Relaxed structures from a DFT study of interstitial B in GaP (F-43m)

They can include metastable forms and reference structures, such as a clean host or a free molecule. Learned potentials proposed many of the starting structures, and made any amorphous part.

A periodic cell (BGa27P27, charge +3), relaxed in r2SCAN with forces of up to 0.28 eV/Å left:
55
Lattice="-8.178 0 8.178 0 8.178 8.178 -8.178 8.178 0" pbc="T T T"
Ga -5.378 5.362 0.122
Ga -5.458 2.728 2.732
Ga -2.714 5.425 2.749
Ga -0.205 2.853 2.841
Ga -5.381 8.073 2.833
P -4.093 4.083 4.089
P -6.844 6.79 4.1
P -9.556 9.479 4.078
Ga -0.197 5.361 5.34
Ga -5.374 0.127 5.386
Ga -2.686 2.758 5.414
Ga -5.464 5.441 5.445
Ga -2.823 8.167 5.433
Ga -10.912 5.464 5.458
Ga -8.178 8.164 5.47
Ga -5.505 10.893 5.484
P -6.851 4.091 6.793
P -9.558 6.816 6.812
P -4.137 6.809 6.811
P -6.843 9.532 6.827
P -12.187 9.575 6.79
P -9.561 12.27 6.864
Ga -5.373 2.814 8.047
Ga -2.83 5.429 8.166
Ga -8.184 5.473 8.158
B -14.618 8.082 8.205
Ga -10.87 8.196 8.18
Ga -5.488 8.17 8.178
Ga -0.507 8.202 8.2
Ga -8.177 10.896 8.189
Ga -2.82 10.913 8.184
P -14.916 9.383 9.416
P -9.568 4.088 9.483
P -6.853 6.822 9.536
P -4.138 9.532 9.538
P -12.212 6.815 9.562
P -9.549 9.562 9.551
P -12.32 12.251 9.572
P -6.84 12.257 9.565
P -9.686 14.911 9.613
Ga -5.501 5.484 10.887
Ga -8.181 8.203 10.886
Ga -2.828 8.179 10.921
Ga -10.915 10.91 10.899
Ga -8.192 13.621 10.915
P -9.574 6.87 12.254
P -12.307 9.582 12.263
P -6.842 9.557 12.266
P -15.01 12.268 12.269
P -9.577 12.279 12.261
P -12.314 14.97 12.292
Ga -8.193 10.936 13.594
P -9.667 9.618 14.903
P -12.302 12.282 14.97
P -14.918 15.037 15.09

A periodic cell (BGa64P64, charge +3), relaxed in r2SCAN:
129
Lattice="-10.904 0 10.904 0 10.904 10.904 -10.904 10.904 0" pbc="T T T"
Ga -8.074 8.08 0.121
Ga -2.745 5.461 2.736
Ga -5.396 8.141 2.761
Ga -10.907 8.158 2.751
Ga -8.074 10.785 2.833
Ga -0.228 2.909 2.902
P -4.099 4.084 4.085
P -6.82 6.815 4.089
P -9.561 9.527 4.108
P -12.293 12.217 4.091
Ga -2.747 8.168 5.441
Ga -2.737 2.735 5.453
Ga -5.461 5.453 5.451
Ga -0.026 5.46 5.459
Ga -13.641 8.18 5.462
Ga -8.182 8.161 5.469
Ga -10.905 10.894 5.483
Ga -5.47 10.894 5.458
Ga -8.199 13.614 5.479
P -6.82 4.09 6.814
P -9.562 6.812 6.815
P -4.099 6.818 6.819
P -12.279 9.536 6.82
P -6.839 9.546 6.816
P -14.977 12.253 6.798
P -9.557 12.264 6.827
P -12.268 14.988 6.82
Ga -0.209 8.038 8.03
Ga -8.064 0.135 8.085
Ga -10.906 2.762 8.145
Ga -5.379 2.774 8.131
Ga -2.836 10.9 8.149
Ga -13.643 5.467 8.175
Ga -8.181 5.467 8.165
Ga -2.738 5.45 8.172
Ga -16.344 8.186 8.181
Ga -10.909 8.182 8.18
Ga -5.487 8.169 8.169
Ga -13.625 10.904 8.184
Ga -8.197 10.9 8.189
Ga -10.916 13.621 8.191
Ga -5.498 13.639 8.174
Ga -8.2 16.338 8.2
P -9.565 4.105 9.53
P -12.28 6.821 9.532
P -6.838 6.816 9.547
P -14.989 9.539 9.54
P -9.558 9.541 9.542
P -4.146 9.544 9.542
P -17.618 12.311 9.505
P -12.274 12.263 9.546
P -6.844 12.274 9.536
P -9.558 14.986 9.547
P -14.978 15.009 9.558
P -12.296 17.714 9.59
Ga -8.066 2.828 10.773
Ga -10.909 5.485 10.893
Ga -5.471 5.457 10.895
Ga -13.625 8.184 10.904
Ga -8.198 8.188 10.901
Ga -2.838 8.151 10.899
B -20.099 10.834 10.897
Ga -16.313 10.912 10.905
Ga -10.91 10.905 10.904
Ga -5.514 10.905 10.904
Ga -0.511 10.935 10.934
Ga -13.623 13.626 10.906
Ga -8.198 13.622 10.909
Ga -2.837 13.658 10.903
Ga -10.906 16.33 10.916
Ga -5.471 16.353 10.918
P -20.326 12.116 12.128
P -12.3 4.097 12.217
P -14.983 6.804 12.254
P -9.559 6.825 12.264
P -17.637 9.515 12.3
P -12.274 9.547 12.262
P -6.844 9.536 12.274
P -14.987 12.275 12.276
P -9.558 12.266 12.267
P -4.145 12.265 12.262
P -17.727 14.996 12.288
P -12.278 14.991 12.275
P -6.839 14.992 12.264
P -15.04 17.697 12.293
P -9.56 17.706 12.283
P -12.408 20.367 12.347
Ga -8.199 5.479 13.614
Ga -10.916 8.192 13.619
Ga -5.495 8.176 13.637
Ga -13.624 10.906 13.626
Ga -8.198 10.909 13.622
Ga -16.345 13.632 13.628
Ga -10.909 13.629 13.626
Ga -5.485 13.639 13.638
Ga -13.641 16.348 13.631
Ga -8.183 16.34 13.647
Ga -2.842 10.908 13.66
P -12.268 6.82 14.987
P -9.558 9.546 14.986
P -14.986 9.556 15.001
P -17.721 12.291 14.999
P -12.28 12.277 14.989
P -6.839 12.263 14.992
P -20.436 14.994 14.996
P -15.011 15.001 14.997
P -9.562 14.994 14.997
P -17.747 17.713 15.005
P -12.292 17.719 14.995
P -15.043 20.422 15.023
Ga -8.2 8.2 16.337
Ga -10.909 10.917 16.326
Ga -13.643 13.635 16.344
Ga -8.182 13.644 16.342
Ga -5.474 10.917 16.355
Ga -16.369 16.362 16.357
Ga -10.92 16.359 16.353
P -12.304 9.59 17.707
P -15.039 12.296 17.697
P -9.564 12.279 17.707
P -17.747 15.009 17.71
P -12.295 15.003 17.711
P -20.44 17.728 17.73
P -15.009 17.721 17.716
P -17.726 20.43 17.722
P -12.396 12.348 20.36
P -15.042 15.021 20.418
P -17.718 17.718 20.427
P -20.346 20.513 20.524

A periodic cell (BGa27P27, atomic moments summing to 0.4 μB), relaxed in r2SCAN with forces of up to 0.21 eV/Å left:
55
Lattice="-8.178 0 8.178 0 8.178 8.178 -8.178 8.178 0" pbc="T T T"
Ga -5.504 2.762 2.755
P -9.537 9.533 4.048
P -4.08 4.098 4.09
P -6.825 6.825 4.055
Ga -2.656 2.774 5.431
Ga -5.497 5.434 5.426
Ga -13.518 8.205 5.437
Ga -8.185 8.18 5.434
Ga -2.832 8.162 5.398
P -6.815 4.061 6.824
P -9.532 6.807 6.804
P -4.161 6.809 6.801
P -12.173 9.574 6.793
P -6.837 9.559 6.797
P -9.517 12.329 6.836
Ga -13.563 10.906 8.144
Ga -13.535 5.424 8.207
Ga -8.179 5.444 8.172
Ga -2.852 5.394 8.15
B -15.26 8.064 8.218
Ga -0.836 8.117 8.198
Ga -10.87 8.184 8.181
Ga -5.499 8.193 8.177
Ga -8.176 10.928 8.184
Ga -2.846 10.973 8.203
P -14.807 9.426 9.415
P -9.541 4.064 9.526
P -6.832 6.811 9.549
P -12.295 12.236 9.55
P -6.819 12.312 9.532
P -12.187 6.792 9.563
P -9.521 9.555 9.555
P -4.165 9.57 9.558
P -9.873 14.876 9.697
Ga -16.329 10.803 10.78
Ga -10.843 5.444 10.938
Ga -5.472 5.437 10.899
Ga -13.571 8.141 10.904
Ga -8.168 8.195 10.927
Ga -10.894 10.914 10.91
Ga -8.199 13.668 10.871
Ga -2.872 8.222 10.98
P -12.297 9.56 12.236
P -15.038 12.256 12.239
P -9.519 6.838 12.315
P -6.803 9.533 12.314
P -9.516 12.254 12.277
P -12.289 14.961 12.277
Ga -13.659 10.915 13.598
Ga -10.891 13.62 13.619
Ga -8.187 10.867 13.672
Ga -16.272 13.739 13.72
P -9.801 9.649 14.921
P -12.291 12.27 14.95
P -14.72 15.081 15.075

A periodic cell (BGa64P64, atomic moments summing to 0.4 μB), relaxed in r2SCAN:
129
Lattice="-10.904 0 10.904 0 10.904 10.904 -10.904 10.904 0" pbc="T T T"
Ga -5.457 5.458 0.009
Ga -2.698 5.429 2.732
Ga -8.202 5.478 2.731
P -12.264 12.247 4.049
P -4.089 4.089 4.087
P -6.807 6.816 4.088
P -9.542 9.554 4.059
Ga -2.696 2.735 5.425
Ga -13.622 8.175 5.446
Ga -8.198 8.173 5.429
Ga -10.907 10.899 5.436
Ga -5.46 10.89 5.439
Ga -8.192 13.625 5.436
Ga -5.46 0.009 5.462
Ga -8.197 2.735 5.473
Ga -5.448 5.455 5.452
P -6.806 4.09 6.815
P -9.545 6.811 6.809
P -4.084 6.818 6.817
P -12.263 9.54 6.808
P -6.838 9.534 6.794
P -14.961 12.275 6.788
P -9.551 12.263 6.804
P -12.255 15.002 6.81
Ga -18.963 10.927 8.133
Ga -2.845 10.884 8.11
Ga -10.904 2.689 8.219
Ga -8.195 5.436 8.17
Ga -2.686 5.491 8.177
Ga -16.333 8.17 8.171
Ga -10.906 8.174 8.172
Ga -5.493 8.158 8.156
Ga -13.621 10.909 8.17
Ga -8.191 10.9 8.168
Ga -10.9 13.635 8.173
Ga -5.486 13.638 8.164
Ga -16.294 13.656 8.155
P -12.261 6.804 9.537
P -6.836 6.797 9.535
P -14.971 9.534 9.535
P -9.548 9.538 9.537
P -4.157 9.528 9.525
P -17.635 12.296 9.514
P -12.26 12.271 9.537
P -6.839 12.272 9.534
P -14.955 15.022 9.531
P -9.55 15.005 9.542
P -9.535 4.064 9.552
P -12.251 17.772 9.565
Ga -10.904 5.437 10.898
Ga -5.461 5.436 10.891
Ga -18.966 8.131 10.928
Ga -2.862 8.104 10.882
Ga -13.619 8.168 10.905
Ga -8.19 8.171 10.9
Ga -16.323 10.904 10.901
Ga -10.904 10.905 10.904
Ga -5.493 10.905 10.905
Ga -0.813 10.877 10.927
Ga -13.619 13.64 10.901
Ga -8.19 13.64 10.905
Ga -18.984 13.665 10.876
Ga -2.858 13.707 10.928
Ga -10.903 16.374 10.909
B -20.692 10.807 10.954
P -12.263 4.054 12.249
P -20.21 12.16 12.156
P -14.963 6.79 12.273
P -9.549 6.804 12.264
P -17.636 9.516 12.29
P -12.26 9.536 12.269
P -6.839 9.534 12.275
P -14.968 12.269 12.27
P -9.547 12.272 12.269
P -4.164 12.287 12.283
P -17.692 15.01 12.276
P -12.259 15.001 12.268
P -6.842 15.016 12.273
P -15.049 17.673 12.281
P -9.541 17.754 12.252
P -12.596 20.33 12.407
Ga -21.774 13.504 13.499
Ga -8.195 5.434 13.626
Ga -10.9 8.174 13.634
Ga -5.487 8.162 13.639
Ga -13.616 10.902 13.639
Ga -8.191 10.908 13.639
Ga -16.336 13.631 13.629
Ga -10.904 13.635 13.636
Ga -13.624 16.36 13.632
Ga -10.913 19.126 13.589
Ga -16.298 8.158 13.651
Ga -18.986 10.876 13.663
Ga -2.879 10.935 13.718
Ga -5.501 13.655 13.651
P -20.471 14.933 14.937
P -12.255 6.809 15
P -14.959 9.533 15.018
P -9.547 9.54 15.004
P -17.689 12.28 15.01
P -12.26 12.27 15.005
P -6.839 12.273 15.014
P -14.984 14.998 14.996
P -9.546 15 14.998
P -17.748 17.698 15.001
P -12.254 17.73 14.979
P -15.053 20.422 15.035
Ga -21.79 16.35 16.349
Ga -13.594 8.176 16.387
Ga -10.9 10.911 16.372
Ga -13.626 13.636 16.359
Ga -16.359 16.354 16.357
Ga -10.915 16.354 16.358
Ga -19.093 19.076 16.365
P -15.044 12.281 17.679
P -17.747 14.998 17.703
P -12.254 14.973 17.737
P -14.979 17.711 17.71
P -17.685 20.429 17.692
P -12.252 9.56 17.762
P -9.534 12.254 17.751
P -20.464 17.76 17.763
Ga -19.091 16.363 19.078
Ga -13.625 16.35 19.076
Ga -21.741 19.206 19.199
P -12.546 12.38 20.355
P -15.047 15.029 20.423
P -17.682 17.687 20.427
P -20.168 20.529 20.527

A periodic cell (BGa27P27, charge +3), relaxed in HSE06 with forces of up to 0.11 eV/Å left:
55
Lattice="-8.178 0 8.178 0 8.178 8.178 -8.178 8.178 0" pbc="T T T"
Ga -5.529 5.532 0.039
Ga -0.079 0.067 0.086
Ga -2.637 2.667 0.054
Ga -2.615 0.118 2.609
Ga -0.064 2.666 2.628
Ga -5.455 2.751 2.746
Ga -8.133 5.436 2.724
Ga -5.452 8.134 2.727
Ga -2.751 5.467 2.755
P -4.085 4.086 4.089
P -6.799 6.789 4.09
P -9.521 9.549 4.134
Ga -10.657 5.445 5.44
Ga -5.443 5.434 5.447
Ga -8.154 8.133 5.439
Ga -5.543 0.049 5.546
Ga -8.134 2.71 5.452
Ga -2.74 2.751 5.455
Ga -0.033 5.532 5.531
Ga -2.722 8.134 5.457
Ga -5.467 10.645 5.473
P -6.798 4.074 6.805
P -4.083 6.786 6.806
P -12.244 9.525 6.801
P -9.517 12.248 6.803
P -9.515 6.847 6.862
P -6.866 9.477 6.869
Ga -5.445 2.708 8.138
Ga -8.141 5.439 8.144
Ga -2.715 5.432 8.136
Ga -5.435 8.133 8.153
Ga -10.917 8.193 8.202
Ga -8.193 10.906 8.199
P -9.543 4.155 9.537
P -12.255 6.805 9.536
P -6.856 6.848 9.518
P -4.137 9.554 9.521
P -12.221 12.21 9.482
P -6.802 12.25 9.527
P -9.545 9.54 9.55
P -14.955 9.552 9.562
P -9.564 14.94 9.569
Ga -5.434 5.446 10.657
Ga -8.198 8.194 10.92
Ga -10.905 10.885 10.91
P -12.24 9.477 12.245
P -6.8 9.527 12.249
P -9.477 12.211 12.228
P -9.531 6.807 12.261
P -14.796 12.372 12.427
P -12.377 14.806 12.389
B -13.205 13.255 13.191
P -12.427 12.384 14.798
P -9.555 9.549 14.961
P -15.081 15.074 15.086

A periodic cell (BGa27P27, charge +2, net moment 1 μB), relaxed in HSE06 with forces of up to 0.14 eV/Å left:
55
Lattice="-8.178 0 8.178 0 8.178 8.178 -8.178 8.178 0" pbc="T T T"
Ga -0.057 0.036 0.088
Ga -5.427 5.42 0.086
Ga -2.689 0.114 2.586
Ga -5.358 2.796 2.6
Ga -8.18 5.477 2.743
P -4.093 4.112 4.066
P -6.82 6.84 4.078
P -9.553 9.56 4.056
Ga -2.708 2.769 5.394
Ga -5.453 5.482 5.418
Ga -8.185 8.21 5.414
Ga -8.178 2.745 5.508
Ga -10.946 5.511 5.462
Ga -13.666 8.227 6.179
P -6.782 4.096 6.791
P -4.087 6.831 6.774
P -9.568 6.868 6.776
P -6.832 9.577 6.763
P -9.543 12.292 6.785
P -12.146 9.681 6.976
Ga -8.223 5.444 8.092
Ga -2.73 5.486 8.134
Ga -5.464 8.205 8.087
Ga -8.177 10.926 8.13
Ga -5.473 2.801 8.256
Ga -10.855 8.166 8.254
P -6.845 6.818 9.407
P -4.081 9.583 9.41
P -9.546 4.102 9.495
P -9.527 9.605 9.545
P -12.228 12.308 9.542
P -6.855 12.264 9.549
P -12.265 6.833 9.57
P -15.001 9.569 9.56
P -9.564 14.98 9.551
Ga -5.55 5.426 10.76
Ga -8.235 8.103 10.771
Ga -8.195 2.766 10.889
Ga -10.886 5.454 10.885
Ga -13.636 8.205 10.912
Ga -10.911 10.927 10.924
P -12.341 15.081 12.034
P -6.738 9.477 12.099
P -9.542 6.838 12.243
P -14.993 12.302 12.239
B -5.451 8.187 12.292
P -12.269 9.565 12.257
P -9.545 12.29 12.276
Ga -8.192 5.468 13.581
Ga -10.913 8.197 13.597
Ga -13.641 10.93 13.592
P -9.526 9.522 14.97
P -12.308 12.315 14.956
P -15.112 14.897 15.175
Ga -10.885 10.959 16.263

A periodic cell (BGa27P27, charge +1), relaxed in HSE06:
55
Lattice="-8.178 0 8.178 0 8.178 8.178 -8.178 8.178 0" pbc="T T T"
Ga -5.486 2.765 2.748
P -9.534 9.518 4.043
P -4.069 4.091 4.091
P -6.825 6.821 4.058
Ga -5.483 5.432 5.419
Ga -2.84 8.15 5.384
Ga -8.18 8.179 5.435
Ga -13.494 8.258 5.43
Ga -5.509 10.913 5.435
Ga -10.809 10.958 5.418
Ga -8.166 2.712 5.47
Ga -10.895 5.456 5.457
P -6.806 4.069 6.821
P -9.516 6.805 6.805
P -4.158 6.806 6.799
P -6.842 9.548 6.809
P -12.132 9.581 6.79
P -9.517 12.327 6.846
Ga -2.873 5.373 8.149
Ga -13.525 10.917 8.105
Ga -13.522 5.439 8.248
Ga -8.17 5.441 8.173
B -15.31 8.131 8.163
Ga -0.903 8.115 8.219
Ga -10.84 8.181 8.179
Ga -5.497 8.183 8.178
Ga -8.172 10.927 8.184
Ga -2.847 10.978 8.201
P -14.805 9.448 9.403
P -9.53 4.058 9.518
P -6.838 6.814 9.546
P -4.161 9.564 9.55
P -6.821 12.311 9.536
P -12.146 6.788 9.572
P -9.511 9.554 9.553
P -12.313 12.229 9.577
P -9.879 14.84 9.713
Ga -8.171 2.632 10.802
Ga -5.502 5.44 10.906
Ga -13.544 8.106 10.907
Ga -8.165 8.192 10.923
Ga -10.892 10.899 10.903
Ga -8.203 13.637 10.904
Ga -10.82 5.42 10.951
Ga -2.883 8.213 10.986
P -12.315 9.568 12.237
P -9.512 6.839 12.311
P -6.799 9.538 12.297
P -15.055 12.256 12.251
P -9.539 12.25 12.285
P -12.312 14.953 12.291
Ga -16.305 13.723 13.717
P -9.788 9.657 14.891
P -12.314 12.287 14.954
P -14.733 15.099 15.052

A periodic cell (BGa27P27, net moment 1 μB), relaxed in HSE06 with forces of up to 0.11 eV/Å left:
55
Lattice="-8.178 0 8.178 0 8.178 8.178 -8.178 8.178 0" pbc="T T T"
Ga -5.473 5.469 0.012
Ga -5.454 2.736 2.735
Ga -0.097 2.687 2.764
Ga -5.325 8.095 2.788
P -4.092 4.111 4.085
P -6.849 6.847 4.06
P -9.599 9.537 4.116
Ga -2.691 2.762 5.415
Ga -5.464 5.495 5.421
Ga -5.479 0.024 5.505
Ga -8.167 2.714 5.469
Ga -10.918 5.458 5.465
Ga -8.205 8.203 5.457
Ga -5.484 10.921 5.457
Ga -8.154 13.627 5.472
P -12.166 9.571 6.734
P -6.813 4.126 6.801
P -9.539 6.812 6.823
P -4.099 6.831 6.808
P -6.832 9.544 6.824
P -9.548 12.286 6.821
Ga -5.194 2.946 8.011
Ga -8.18 5.459 8.199
Ga -2.739 5.469 8.172
Ga -0.142 8.143 8.242
Ga -10.9 8.183 8.184
Ga -5.459 8.19 8.182
Ga -8.189 10.921 8.179
Ga -2.751 10.923 8.182
P -14.131 9.127 8.909
P -9.541 4.078 9.538
P -6.825 6.832 9.548
P -9.535 9.546 9.543
P -4.1 9.546 9.55
P -12.195 6.74 9.559
P -12.224 12.332 9.598
P -6.825 12.269 9.554
P -9.628 14.951 9.593
B -15.657 9.479 9.724
Ga -10.855 5.423 10.915
Ga -5.492 5.466 10.928
Ga -8.189 8.184 10.921
Ga -2.783 8.172 10.944
Ga -10.881 10.907 10.912
Ga -8.201 13.619 10.903
P -9.532 6.81 12.29
P -6.814 9.544 12.275
P -12.261 9.571 12.285
P -15.029 12.245 12.25
P -9.535 12.265 12.299
P -12.319 14.99 12.314
Ga -10.899 8.186 13.632
P -9.562 9.558 15.003
P -12.295 12.28 14.996
P -15.041 15.014 15.036

A periodic cell (BGa27P27, charge -1), relaxed in HSE06 with forces of up to 0.13 eV/Å left:
55
Lattice="-8.178 0 8.178 0 8.178 8.178 -8.178 8.178 0" pbc="T T T"
Ga -5.437 2.771 2.678
Ga -2.796 5.236 2.73
Ga -8.173 10.84 2.686
P -4.111 3.987 4.141
P -6.8 6.816 4.055
P -9.54 9.498 4.076
Ga -8.176 2.77 5.421
Ga -5.442 5.437 5.416
Ga -8.178 8.14 5.444
Ga -5.412 10.819 5.447
Ga -10.909 5.474 5.465
Ga -13.544 8.234 5.495
Ga -10.945 10.789 5.505
P -9.576 12.341 6.691
P -6.715 3.986 6.75
P -9.451 6.724 6.817
P -4.103 6.858 6.758
P -6.834 9.518 6.819
P -12.086 9.366 6.949
Ga -8.166 11.067 8.032
Ga -8.128 5.236 8.063
Ga -13.568 5.472 8.127
Ga -2.74 5.485 8.116
Ga -13.53 10.786 8.091
Ga -2.735 10.786 8.124
Ga -5.575 8.091 8.236
Ga -10.116 7.599 8.917
P -9.771 9.936 9.269
P -9.559 3.97 9.478
P -14.961 9.499 9.497
P -4.137 9.481 9.519
P -12.344 12.342 9.458
P -6.793 12.316 9.484
P -9.541 14.999 9.493
P -6.994 6.58 9.578
P -12.217 6.725 9.583
B -8.65 7.068 10.383
Ga -8.278 9.001 10.76
Ga -5.492 5.419 10.91
Ga -13.589 8.142 10.857
Ga -2.738 8.152 10.889
Ga -11.007 11.069 10.871
Ga -8.174 13.652 10.864
P -9.46 6.58 12.039
P -12.217 9.519 12.205
P -9.552 12.313 12.245
P -6.736 9.657 12.296
P -14.957 12.158 12.256
P -12.292 14.978 12.253
Ga -8.126 5.42 13.542
Ga -10.8 8.09 13.463
P -9.518 9.484 14.898
P -14.963 14.975 14.924
P -12.242 12.216 14.969
Ga -8.147 8.154 16.297

A periodic cell (BGa27P27, charge -2, net moment 1 μB), relaxed in HSE06 with forces of up to 0.17 eV/Å left:
55
Lattice="-8.178 0 8.178 0 8.178 8.178 -8.178 8.178 0" pbc="T T T"
Ga -5.481 5.505 0.025
Ga -8.251 8.161 0.277
Ga -5.47 2.745 2.746
Ga -5.701 8.2 2.754
P -9.454 9.537 3.984
P -4.077 4.113 4.077
P -6.88 6.745 4.165
Ga -2.562 2.752 5.274
Ga -5.478 10.928 5.45
Ga -8.194 2.683 5.534
Ga -5.469 5.449 5.454
Ga -10.932 5.452 5.489
Ga -8.234 8.168 5.463
Ga -13.654 8.233 5.568
P -12.06 9.634 6.606
P -6.832 4.133 6.819
P -4.11 6.827 6.814
P -6.849 9.544 6.818
P -9.541 12.289 6.791
P -9.584 6.83 6.861
Ga -5.108 3.029 7.919
Ga -10.9 2.743 8.195
Ga -8.208 5.462 8.207
Ga -2.746 5.453 8.168
Ga -11.003 8.227 8.192
Ga -5.47 8.199 8.188
Ga -8.207 10.924 8.183
P -13.956 9.223 8.555
P -9.569 9.549 9.549
P -9.519 4.069 9.577
P -6.841 6.843 9.561
P -12.323 6.856 9.601
P -4.1 9.546 9.568
P -6.846 12.281 9.562
P -12.228 12.355 9.602
P -9.662 14.895 9.607
B -15.318 9.259 9.793
Ga -16.197 10.783 10.752
Ga -10.923 5.47 10.858
Ga -5.484 5.486 10.946
Ga -8.215 8.194 10.941
Ga -10.963 10.867 10.931
Ga -8.247 13.59 10.961
Ga -10.938 16.338 10.955
P -15.029 12.259 12.247
P -9.563 6.805 12.289
P -12.356 9.503 12.264
P -6.825 9.55 12.3
P -9.586 12.206 12.333
P -12.316 15.01 12.335
Ga -10.918 8.211 13.634
Ga -16.312 13.655 13.66
P -12.305 12.274 15.032
P -9.544 9.487 15.079
P -15.06 15.047 15.068

A periodic cell (BGa27P27, charge -3), relaxed in HSE06 with forces of up to 0.11 eV/Å left:
55
Lattice="-8.178 0 8.178 0 8.178 8.178 -8.178 8.178 0" pbc="T T T"
Ga -2.711 2.73 0.027
Ga -8.164 8.171 0.278
Ga -5.471 2.722 2.766
Ga -10.935 8.149 2.804
Ga -5.717 8.114 2.778
P -9.365 9.525 3.922
P -4.071 4.106 4.081
P -6.917 6.722 4.211
Ga -2.432 2.815 5.164
Ga -5.475 10.902 5.448
Ga -8.22 2.705 5.528
Ga -10.936 5.505 5.519
Ga -5.468 5.451 5.464
Ga -8.301 8.123 5.513
Ga -13.682 8.334 5.7
P -11.943 9.728 6.444
P -6.87 4.169 6.806
P -4.104 6.833 6.822
P -6.87 9.524 6.814
P -9.522 12.304 6.788
P -9.715 6.916 6.955
Ga -5.071 3.065 7.753
Ga -8.267 5.516 8.17
Ga -2.735 5.465 8.186
Ga -5.487 8.194 8.199
Ga -8.241 10.89 8.187
Ga -5.492 13.61 8.223
Ga -11.401 8.444 8.362
P -13.79 9.251 8.427
P -9.472 4.04 9.574
P -6.864 6.841 9.566
P -9.632 9.547 9.554
P -4.097 9.529 9.577
P -6.881 12.241 9.586
P -12.262 12.343 9.557
P -9.632 14.924 9.606
P -12.345 6.728 9.667
B -15.119 9.219 9.736
Ga -16.073 10.727 10.662
Ga -10.887 5.413 10.873
Ga -5.461 5.505 10.944
Ga -8.246 8.199 10.94
Ga -10.997 10.881 10.933
Ga -8.27 13.58 10.984
P -15.003 12.24 12.222
P -9.56 6.783 12.302
P -12.362 9.471 12.261
P -6.853 9.55 12.32
P -9.637 12.224 12.347
P -12.351 15.05 12.373
Ga -10.907 8.218 13.641
Ga -16.282 13.631 13.651
P -12.294 12.249 15.026
P -9.522 9.475 15.093
P -15.04 14.992 15.069

A periodic cell (BGa27P27, charge +3), relaxed in DD-RSH-CAM:
55
Lattice="-8.178 0 8.178 0 8.178 8.178 -8.178 8.178 0" pbc="T T T"
Ga -2.646 2.678 0.049
Ga -5.526 5.531 0.036
Ga -0.085 0.07 0.092
Ga -2.625 0.112 2.618
Ga -0.059 2.676 2.637
Ga -5.453 2.751 2.746
Ga -8.131 5.434 2.722
Ga -5.452 8.133 2.726
Ga -2.752 5.467 2.756
P -4.085 4.086 4.089
P -6.799 6.789 4.089
P -9.52 9.551 4.133
Ga -10.654 5.444 5.442
Ga -5.443 5.434 5.448
Ga -8.154 8.132 5.439
Ga -5.54 0.044 5.543
Ga -8.133 2.706 5.452
Ga -2.74 2.75 5.453
Ga -0.029 5.531 5.529
Ga -2.721 8.133 5.457
Ga -5.468 10.643 5.474
P -6.797 4.073 6.805
P -4.082 6.786 6.806
P -12.242 9.524 6.798
P -9.515 12.247 6.799
P -9.515 6.851 6.866
P -6.869 9.477 6.872
Ga -5.444 2.705 8.136
Ga -8.14 5.438 8.143
Ga -2.713 5.431 8.134
Ga -5.434 8.132 8.153
Ga -10.918 8.195 8.204
Ga -8.195 10.907 8.2
P -9.543 4.157 9.537
P -12.255 6.804 9.535
P -6.86 6.852 9.517
P -4.136 9.556 9.52
P -12.22 12.209 9.479
P -6.798 12.249 9.525
P -9.547 9.542 9.552
P -14.956 9.556 9.567
P -9.569 14.939 9.574
Ga -5.436 5.446 10.654
Ga -8.2 8.195 10.921
Ga -10.907 10.886 10.912
P -12.239 9.476 12.245
P -6.797 9.525 12.248
P -9.475 12.21 12.228
P -9.529 6.805 12.26
P -14.794 12.371 12.424
P -12.374 14.804 12.386
B -13.203 13.254 13.188
P -12.425 12.383 14.796
P -9.559 9.553 14.962
P -15.083 15.078 15.089

A periodic cell (BGa27P27, charge +2, net moment 1 μB), relaxed in DD-RSH-CAM:
55
Lattice="-8.178 0 8.178 0 8.178 8.178 -8.178 8.178 0" pbc="T T T"
Ga -0.058 0.035 0.09
Ga -5.428 5.418 0.088
Ga -2.691 0.114 2.585
Ga -5.36 2.793 2.601
Ga -8.18 5.476 2.747
P -4.096 4.112 4.066
P -6.82 6.841 4.078
P -9.553 9.558 4.055
Ga -2.707 2.771 5.391
Ga -5.453 5.483 5.418
Ga -8.185 8.21 5.413
Ga -8.174 2.74 5.506
Ga -10.95 5.514 5.459
Ga -13.667 8.227 6.181
P -6.78 4.095 6.79
P -4.087 6.831 6.774
P -9.57 6.869 6.773
P -6.832 9.577 6.762
P -9.543 12.293 6.783
P -12.14 9.686 6.977
Ga -8.225 5.441 8.088
Ga -2.73 5.485 8.132
Ga -5.465 8.204 8.086
Ga -8.177 10.927 8.128
Ga -5.471 2.802 8.257
Ga -10.852 8.167 8.256
P -6.847 6.818 9.404
P -4.081 9.585 9.406
P -9.546 4.102 9.495
P -9.525 9.609 9.546
P -12.223 12.309 9.545
P -12.265 6.833 9.571
P -15 9.569 9.559
P -6.86 12.263 9.552
P -9.565 14.976 9.554
Ga -5.551 5.427 10.759
Ga -8.234 8.104 10.773
Ga -8.196 2.765 10.889
Ga -10.886 5.453 10.887
Ga -13.636 8.205 10.911
Ga -10.91 10.927 10.927
P -12.342 15.083 12.037
P -6.738 9.477 12.104
P -9.543 6.841 12.244
P -14.992 12.302 12.238
B -5.451 8.188 12.289
P -12.27 9.565 12.258
P -9.545 12.289 12.282
Ga -8.192 5.468 13.578
Ga -10.914 8.197 13.597
Ga -13.641 10.929 13.592
P -9.524 9.52 14.969
P -12.309 12.317 14.955
P -15.117 14.892 15.176
Ga -10.883 10.959 16.259
